Computed values

the Fe-Co-Ni compound FeCo3Ni2 [#65] was studied in GGA-PBEsol, where its energy of formation equals 0.0 eV per atom.
the Mn-Fe-Pd compound MnFe5Pd2 [#47] was studied in SevenNet-0 (machine-learned potential) (remark: doubtful: it relaxed to a cell whose proportions differ from the given one's by over 8%), where its energy of formation equals 0.0 eV per atom.
CdSbTe2Cl [#12] was studied in r2SCAN meta-GGA, where its energy of formation equals -0.5 eV per atom.
the tantalum vanadium titanium silicide TaV2Ti2Si10 [#139] was studied in MACE-MPA-0 (machine-learned potential), where its energy of formation equals -0.4 eV per atom.
the Ru-Co-Ag compound RuCo6Ag3 [#156] was studied in HSE06 hybrid DFT (remark: doubtful), where its energy of formation equals 0.1 eV per atom.
Within DFT-LDA, Mg2SOCl2 [C2] is found to have an energy of formation of -1.8 eV per atom.
Within RPA@PBEsol, the Cr-Fe-Ni compound Cr2Fe5Ni [#139] (remark: doubtful: it includes the strain energy of another functional's geometry) is found to have an energy of formation of 0.0 eV per atom.
ordered MnS0.5Te0.5 [#122] was studied in r2SCAN meta-GGA (remark: not the ground state), where its energy of formation equals -0.8 eV per atom.
Within LAK, ZrCo5 [F-43m] (remark: doubtful: it includes the strain energy of another functional's geometry) is found to have an energy of formation of -0.1 eV per atom.
the cadmium thallium aluminum chloride Cd2TlAlCl4 [#8] was studied in SCAN+rVV10 (remark: doubtful: it includes the strain energy of another functional's geometry), where its energy of formation equals -1.1 eV per atom.
Within BEEF-vdW, HoSeH [#187] (remark: not the ground state) is found to have an energy of formation of -1.2 eV per atom.
Within rSCAN, Co4PdRu3 [P-6m2] (remark: not the ground state; doubtful: it includes the strain energy of another functional's geometry) is found to have an energy of formation of 0.2 eV per atom.
Within PET-MAD-S 1.6 (machine-learned potential), B4PNSb2 [Pmm2] is found to have an energy of formation of 0.4 eV per atom.
the Co-Ni-Ga compound CoNi2Ga [#123] was studied in r2SCAN+rVV10, where its energy of formation equals -0.2 eV per atom.
Within GGA-PBEsol, InSc7N8 [R-3m] is found to have an energy of formation of -1.8 eV per atom.
In the lab, PtGa (P213) shows a formation enthalpy of -114.6 kJ/mol (298 K, direct synthesis calorimetry). PtGa [R-3m] was studied in SevenNet-l3i5 (machine-learned potential) (remark: doubtful: it includes the strain energy of another functional's geometry), where its energy of formation equals -0.5 eV per atom.
TaIr3O8 [R-3] was studied in HSE06 hybrid DFT, where its energy of formation equals -1.2 eV per atom.
Within r2SCAN meta-GGA, the cesium titanium sulfide CsTiS2 [#160] is found to have an energy of formation of -1.5 eV per atom.
Within MS-PBEl, ordered AlSe0.5S0.5 [#11] (remark: doubtful: it includes the strain energy of another functional's geometry) is found to have an energy of formation of -0.8 eV per atom.
the Zr-Pd-Hg compound ZrPdHg2 [#123] was studied in RPA@r2SCAN, where its energy of formation equals -0.2 eV per atom.
Within HSE06 hybrid DFT, the tin mercury selenide SnHgSe2 [#122] is found to have an energy of formation of -0.2 eV per atom.
Within rev-vdW-DF2, the magnesium cadmium tin sulfide MgCd2SnS4 [#44] is found to have an energy of formation of -0.5 eV per atom.
When ScAs (Fm-3m) is measured, the formation enthalpy is -268 kJ/mol (298 K). Within r2SCAN meta-GGA, ScAs (scandium arsenide) [#194] is found to have an energy of formation of -1.5 eV per atom.
Within PET-OMat-S (machine-learned potential), CoCu [P-3m1] is found to have an energy of formation of 0.0 eV per atom.